Calculated properties

## chromite (FeCr2O4)
GGA-PBE results
magnetic moment: 0.29 μ_B/atom
experiment: saturation moment per atom 0.11 μB (spinel)

## cubic CoAl (space group #198)
r²SCAN results
remark: doubtful
magnetic moment: 0.31 μ_B/atom

## trigonal CoRhAl (space group #156)
PW91 results
magnetic moment: 0.33 μ_B/atom

## Co4B3 (space group C2/c)
GGA-PBEsol results
magnetic moment: 0.13 μ_B/atom

## triclinic CuPbF6 (space group #2)
HSEsol results
magnetic moment: 0.12 μ_B/atom

## VPt6Si6 (space group P6/mmm), at 10 GPa
GGA-PBE results
magnetic moment: 0.18 μ_B/atom

## tetragonal La2NiSnO6 (space group #123), lattice fixed to that of La2NiGeO6
LDA results
magnetic moment: 0.05 μ_B/atom

## hexagonal CrNiAs (space group #189)
AM05 results
magnetic moment: 0.98 μ_B/atom
experiment: saturation moment per atom 0.3713 μB (powder, 4.2 K, SQUID magnetometry)

## rhombohedral KCrO2 (space group #166)
r²SCAN results
remark: not the ground state
magnetic moment: 0.75 μ_B/atom

## tetragonal Fe4CoPt3 (space group #139), biaxially strained by +1.2% in the (001) plane
r²SCAN results
magnetic moment: 1.92 μ_B/atom

## PdNi (space group P-6m2), spins alternating (10-10) planes
GGA-PBE results
magnetic moment: 0.00 μ_B/atom

## orthorhombic FeRhPtAl (space group #47), under an applied pressure of 4.5 GPa
LDA results
magnetic moment: 0.90 μ_B/atom